compound	space group	theory	average volume per atom [Å3/atom]	lab value
TeO2F2	#167	r²SCAN	12.2	-
CaICl	#156	r²SCAN+rVV10	33.4	-
AlCsPoTe	#24	HSEsol	39.9	-
Ni4YGd	#216	r²SCAN	15.1	-
CsCrCl4	C2/c	GGA-PBE	33.8	-
CdSbO2F	#129	r²SCAN	14.8	-
Co6U5B2	#191	r²SCAN	13.7	-
PtUAs	#194	r²SCAN	21.0	-
V11Pt5	P-4m2	GGA-PBE	14.1	-
Ni3Sr2Ba2O9	#5	r²SCAN	13.3	-
orthorhombic PtSi	-	r²SCAN	15.1	volume 14.79 Å³/atom (diffraction)
Ti2VFe4Al	R-3m	r²SCAN	12.0	-